Q: What does HSE06 give for PdTe2Se4 in Cmmm?
A: The calculated bandgap is 0.00 eV.

Task: estimate the HSE06 result for C₄H₈ClN₅ in P1̄.
Answer: calculated bandgap 4.81 eV

Task: estimate the r2SCAN result for Rh₂SbTe in P6̄m2.
Answer: calculated bandgap 0.00 eV

Q: What does HSE06 give for CePtGe in Pmmn?
A: The calculated bandgap is 0.00 eV.

Measurements on SrFeO3 (Pm-3m) find a band gap of 0.0 eV (film, ellipsometry).
Task: estimate the HSE06 result for SrFeO3 in C2/m.
Answer: calculated bandgap 0.00 eV

Task: estimate the HSE06 result for NpPuO4 in R-3m.
Answer: calculated bandgap 2.31 eV

Task: estimate the HSE06 result for CsLiPb2Br6 in R3.
Answer: calculated bandgap 3.36 eV

Q: What does HSE06 give for Cd₃Sr₄Li₂P₆ in Cmcm?
A: The calculated bandgap is 1.33 eV.

Task: estimate the r2SCAN result for PtCa₅Ge₂ in I4/mcm.
Answer: calculated bandgap 0.00 eV

Q: What does r2SCAN give for FrGeF₅ in Imma?
A: The calculated bandgap is 6.28 eV.

Q: What does HSE06 give for K3PaBr6 in P21/c?
A: The calculated bandgap is 1.72 eV.

Q: What does HSE06 give for Sr₂CuSe₃O₉ in P1̄?
A: The calculated bandgap is 3.75 eV.

Q: What does HSE06 give for Ce₃LaN₄ in Cmmm?
A: The calculated bandgap is 0.00 eV.

Task: estimate the HSE06 result for PdRhMgSb in F4̄3m.
Answer: calculated bandgap 0.00 eV

Q: What does HSE06 give for CeTl₄Te₄ in C2/m?
A: The calculated bandgap is 0.86 eV.

Q: What does HSE06 give for In2Po3 in Imm2?
A: The calculated bandgap is 0.00 eV.

Q: What does HSE06 give for calcium monocarboaluminate (Ca₄Al₂(CO₃)(OH)₁₂·5H₂O)?
A: The calculated bandgap is 6.50 eV.

Task: estimate the HSE06 result for FeCl2F in Pnna.
Answer: calculated bandgap 2.74 eV

Task: estimate the r2SCAN result for Rh₇Te in Fm3̄m.
Answer: calculated bandgap 0.00 eV

Q: What does HSE06 give for In₃Ru in P4₂/mnm?
A: The calculated bandgap is 0.56 eV.

Task: estimate the HSE06 result for Ni₁₈Bi₃AsS₁₆ in I4/mmm.
Answer: calculated bandgap 0.00 eV

Task: estimate the r2SCAN result for RuAlInO₆ in P3̄1c.
Answer: calculated bandgap 0.00 eV

Q: What does HSE06 give for RuP₂O₇ in P1̄?
A: The calculated bandgap is 2.28 eV.

Task: estimate the r2SCAN+U result for CuRb₄Ge₂O₇ in P1̄.
Answer: calculated bandgap 2.28 eV

Q: What does HSE06 give for C₁₂H₁₄Cl₂N₂Pd in P1̄?
A: The calculated bandgap is 4.08 eV.

Q: What does HSE06 give for PbCuTb in P6₃mc (remark: 4f levels left out)?
A: The calculated bandgap is 0.00 eV.

Q: What does HSE06 give for NpPb₂LiTe₄ in P2/m?
A: The calculated bandgap is 1.25 eV.

Q: What does HSE06 give for AlMnCrTi in F4̄3m?
A: The calculated bandgap is 0.00 eV.

Q: What does r2SCAN+rVV10 give for CuLuRb₂Cl₆ in Fm3̄m?
A: The calculated bandgap is 3.00 eV.

Q: What does r2SCAN+rVV10 give for Mg2AuInSe4 in I-42m?
A: The calculated bandgap is 1.09 eV.

Task: estimate the HSE06 result for C16H18Cu3N2O18P4 in P-1.
Answer: calculated bandgap 4.00 eV

Task: estimate the HSE06 result for ZnC in P6₃/mmc.
Answer: calculated bandgap 0.00 eV